DFT results

| Formula | Space group | System | Method | Remark | Result | experimental value |
|---|---|---|---|---|---|---|
| Ga₄Al₂N₅P | P3m1 | - | MACE-MPA-0 (machine-learned potential) | - | heat of formation -0.60 eV/atom | - |
| MnTe (manganese(II) telluride) | P6₃/mmc | at 2 GPa | DFT (PBEsol) | - | mean Fermi speed 2.969 10⁵ m/s; largest local spin magnetic moment μ_spin 3.352 μB | MnTe (P63/mmc): ordered moment = 4.62 μB (for Mn, at 2 K, by neutron diffraction, on a single crystal) |
| HfZr₂S₃Se₃ | P3m1 | - | r²SCAN+rVV10 | doubtful: it includes the strain energy of another functional's geometry | heat of formation -1.72 eV/atom | - |
| In4PAs3 | Amm2 | - | B3PW91 | - | calculated bandgap energy 0.89 eV | - |
| NaSr₂LaTi₄O₁₂ | P4̄2m | -1.6% biaxial strain in the (001) plane | revPBE+U | - | cell volume per atom 12.1 Å³/atom | - |
| NaO (disodium peroxide) | P4₂/mmc | - | DFT (LDA) | - | cell volume per atom 15.7 Å³/atom | NaO (P-62m): volume = 12.40 Å³/atom (diffraction) |
| ordered Nb₀.₅Ta₀.₅SSe | P3m1 | +1.5% biaxial strain in the (0001) plane | PBE+D3(BJ) | - | cell volume per atom 20.5 Å³/atom | - |
| zinc-blende aluminium nitride | - | +1.6% biaxial strain in the (001) plane, other dimensions held | DFT (PBEsol) | without LO-TO splitting | maximum zone-center phonon frequency (no LO-TO splitting) 624 cm^-1 | AlN (F-43m): highest zone-centre phonon = 646 cm⁻¹ (film, infrared spectroscopic ellipsometry) |
| Sn3Ge6Si | R3m | -0.5% biaxial strain in the (0001) plane | GFN1-xTB (tight binding) | - | cell volume per atom 26.3 Å³/atom | - |
| CuPt | P4/mmm | - | EAM (force field) | - | cell volume per atom 12.8 Å³/atom | - |
| BeSiN₂ (beryllium silicon nitride) | P6̄m2 | - | DFT (PBE) | - | cell volume per atom 9.7 Å³/atom | BeSiN2 (Pna21): volume = 8.36 Å³/atom (diffraction) |
| antiperovskite Ca₃SnO | - | +2.25% uniaxial strain along [001] | r²SCAN+rVV10 | - | cell volume per atom 22.6 Å³/atom | unstrained Ca3SnO (Pm-3m): volume = 22.59 Å³/atom (diffraction) |
| K2Ca2AsP | P4mm | - | DFT (LDA) | - | calculated Eg^dir 1.810 eV | - |
| ordered InSb₀.₂As₀.₈ | I4̄m2 | - | PET-OMat-S (machine-learned potential) | - | cell volume per atom 31.0 Å³/atom | - |
| Na₂Hf₃Cl₈ | R3m | - | DFT (r2SCAN) | - | cell volume per atom 22.9 Å³/atom | - |
| ordered Sn₀.₂₅Ge₀.₅Si₀.₂₅O₂ | C2/m | +3% biaxial strain in the (001) plane | PBE0@PBE | - | calculated Eg^dir 4.330 eV | - |
| ordered Cd₀.₆Hg₀.₄S₀.₆Se₀.₄ | R3m | -1.5% biaxial strain in the (0001) plane | DFT (PBE) | without LO-TO splitting | maximum zone-center phonon frequency (no LO-TO splitting) 273 cm^-1 | - |
| Pb₂ZrNbO₆ | P4/mmm | +1.2% shear strain between [110] and [001] | DFT (PBE) | - | calculated bandgap energy 0.00 eV | - |
| Zr₃N₂O₃ | Cmcm | - | PBE0 | - | calculated Eg^dir 5.016 eV | - |
| GeSb2Te4 | - | sheet, on the lattice of SnSb2Te4 | DFT (LDA) | - | ionisation energy 5.12 eV | - |
| L12 TiRh₃ | - | - | RPBE | - | cell volume per atom 14.6 Å³/atom | volume = 13.96 Å³/atom (diffraction) |
| SrTiO₃ (strontium titanium oxide) | P6₃/mmc | - | DFT (PBEsol) | - | cell volume per atom 12.2 Å³/atom | SrTiO3 (Pm-3m): volume = 11.91 Å³/atom (diffraction) |
| ordered Hf₀.₂₅Zr₀.₂₅Ti₀.₅N | Pmmm | +2.4% biaxial strain in the (100) plane | DFT (PBEsol) | - | electronic density of states near the Fermi level (within about 0.2 eV) 0.419 states/eV per atom; strain energy Es 20.88 meV per atom; half-trace of the in-plane stress tensor (compression negative) 12.76 GPa | - |
| InAlO₃ | R3m | -2% biaxial strain in the (11-20) plane | AM05 | - | CBM effective mass 0.26 mₑ | - |
| Sb₂SeTe₂ | - | two-dimensional structure, +3.6% biaxial strain in its plane | PET-OMat-S (machine-learned potential) | - | strain energy Es 17.37 meV per atom; mean in-plane stress (σxx + σyy)/2 (negative in compression) 2.302 N/m | - |
| CdCoO₂ | R3̄m | -3.6% biaxial strain in the (11-20) plane | hybrid DFT (HSE06) | - | net magnetization 0.75 μB/atom | - |
| beta-Sn3N4 | P63/m | +2% biaxial strain in the (11-20) plane | DFT (PBE) | - | strain energy Es 6.609 meV per atom; half-trace of the in-plane stress tensor (compression negative) 3.080 GPa | - |
| NiSb | F-43m | - | DFT (r2SCAN) | - | mass density 6.638 g/cc; mean nearest-neighbour distance 2.447 Å; unit cell dimension a 5.652 Å; minimum nearest-neighbour distance for Ni 2.447 Å | NiSb (hexagonal, P63/mmc): density = 8.74 g/cm³ (298 K) |
| ordered In₀.₂Al₀.₈N | R3̄m | -2.25% biaxial strain in the (0001) plane, other dimensions held | DFT (PBEsol) | - | hole effective mass (harmonic mean over directions) 0.653 mₑ; strain energy Es 19.94 meV per atom; half-trace of the in-plane stress tensor (compression negative) -16.06 GPa | - |
| CaSn₂O₅ | Cmcm | - | DFT (LDA) | - | heat of formation -2.35 eV/atom | - |
| Mg₄CdSnO₆ | P3̄m1 | - | DFT (PBEsol) | - | cell volume per atom 11.0 Å³/atom | - |
| GeSi₂O₆ | C2 | - | DFT (PBE) | - | heat of formation -2.38 eV/atom | - |